DFT results

Q: What does DFT (PBE) give for Al<sub>2</sub>Ti (P-3m1, no. 164)?
A: The calculated electronic band gap is 0.00 eV.

Q: What does HSE06@PBE give for HInO<sub>2</sub> (Pmn2<sub>1</sub>, no. 31) (+3% uniaxial strain along [001])?
A: The calculated electronic band gap is 3.40 eV.
Experiment gives HInO2 (Pmn21) an optical gap of 3.7 eV (at an unstated temperature, by diffuse reflectance, on a powder).

Task: estimate the HSE06@PBE result for montroydite (HgO) (Pnma, no. 62) (+1.5% shear strain between [001] and [100]).
Answer: calculated electronic band gap 2.18 eV
In experiments on unstrained HgO (Pnma), the band gap is 2.19 eV (photoconductivity).

Task: estimate the HSE03 result for Sc2InN3 (I4/mmm) (-1% biaxial strain in the (001) plane).
Answer: calculated electronic band gap 1.34 eV

Task: estimate the HSE06@PBE result for Zr3Ge3N8 (R3) (on the lattice of Zr3Si3N8).
Answer: calculated electronic band gap 3.58 eV

Q: What does hybrid DFT (HSE06) give for TiMg<sub>2</sub>GeO<sub>6</sub> (R3, no. 146)?
A: The calculated electronic band gap is 4.88 eV.

Q: What does DFT (PBE) give for In<sub>2</sub>Te<sub>3</sub> (P3m1, no. 156)?
A: The calculated electronic band gap is 0.00 eV.
In experiments on In2Te3 (α, F-43m), the band gap is 1.1 eV (298 K).

Q: What does HSE06@PBE give for Zn<sub>2</sub>CdS<sub>2</sub>Se (P3m1, no. 156) (+2.4% biaxial strain in the (0001) plane)?
A: The calculated electronic band gap is 1.69 eV.

Q: What does optB88-vdW give for PtMoTe4 (P2/m)?
A: The calculated electronic band gap is 0.00 eV.

Task: estimate the B3LYP result for ScBiO<sub>3</sub> (P3m1, no. 156).
Answer: calculated electronic band gap 2.70 eV

Q: What does hybrid DFT (HSE06) give for TiZr<sub>2</sub>HfO<sub>8</sub> (P-4m2, no. 115) (at 16 GPa)?
A: The calculated electronic band gap is 3.94 eV.

Task: estimate the r²SCAN+D3(BJ) result for Mo<sub>3</sub>NbS<sub>7</sub>Se (Pm, no. 6) (-3% biaxial strain in the (001) plane).
Answer: calculated electronic band gap 0.00 eV

Task: estimate the DFT (PBEsol) result for MnCuSb (I-4m2, no. 119) (+3% uniaxial strain along [110]).
Answer: calculated electronic band gap 0.00 eV
Measurements on unstrained MnCuSb (F-43m) find a band gap of 0 eV (a metal, no gap).

Q: What does HSE06@PBE give for HfAl<sub>2</sub>PbO<sub>6</sub> (P4/mmm, no. 123) (at 2 GPa)?
A: The calculated electronic band gap is 3.48 eV.

Q: What does revPBE give for TaO2H (P4/mmm) (on the lattice of TaO2F)?
A: The calculated electronic band gap is 1.63 eV.

Q: What does DFT (PBEsol) give for RbSb<sub>2</sub> (Fd-3m, no. 227)?
A: The calculated electronic band gap is 0.00 eV.